Simulation summary

Q: What does r²SCAN give for the Hf4GaBi2N2(0001) surface [P6_3/mmc]?
A: The workfunction is 3.7 eV.

Task: estimate the r2SCAN+U result for GdAlTiO5 [P-1].
Answer: calculated density 5.52 g cm⁻³ and energy above the convex hull of competing phases 30 meV per atom

Task: estimate the r2SCAN+rVV10 result for the GeSi17C18(010) surface [Pm].
Answer: electron affinity (semilocal DFT) 3.43 eV and ionisation potential from a semi-local functional 5.97 eV

Task: estimate the r²SCAN result for Tl2Ge2O7 [C2/m].
Answer: heat of formation -1.3 eV atom⁻¹

Task: estimate the r2SCAN+U result for Ca27Mn4SnO32 [Cmmm].
Answer: modulus of rigidity 74 GPa and Young's modulus E 185 GPa

Task: estimate the r²SCAN result for Ti5Sn4 [P6_3/mcm].
Answer: volume 19 Å3/atom

Task: estimate the r2SCAN+U result for Sr3Co2O6 [C2/m].
Answer: saturation magnetic polarisation J_s 0.00 T
In the lab, Sr3Co2O6 (R-3c) shows a saturation moment per atom of 0.4091 μB (powder, in a saturating field, SQUID magnetometry).

Q: What does r²SCAN give for the LaNb3O9(110) surface [Pna2_1]?
A: The γ_surf is 1.0 J/m2.

Task: estimate the r2SCAN+U result for NiAl3V4O16 [P-1] (element: O).
Answer: surface oxygen vacancy formation energy -0.13 eV

Q: What does r²SCAN give for the Zn2Ti3Ta2O13(111) surface [P-1] (remark: may be polar)?
A: The γ_surf is 1.1 J/m2.

Task: estimate the r²SCAN result for a neutral vacancy on the Na sublattice in Na4Li3Ag2Mg3Te8 [P1].
Answer: change in total cell magnetization due to one vacancy 0.00 μ_B

Q: What does r2SCAN+rVV10 give for Zr5Te6 [P6_3/mmc]?
A: The calculated density is 7.20 g cm⁻³, the energy above the convex hull of competing phases is 43 meV per atom, the cohesion energy is 5.12 eV atom⁻¹ and the electronic density of states at the Fermi level N(E_F) is 0.56 per eV per atom.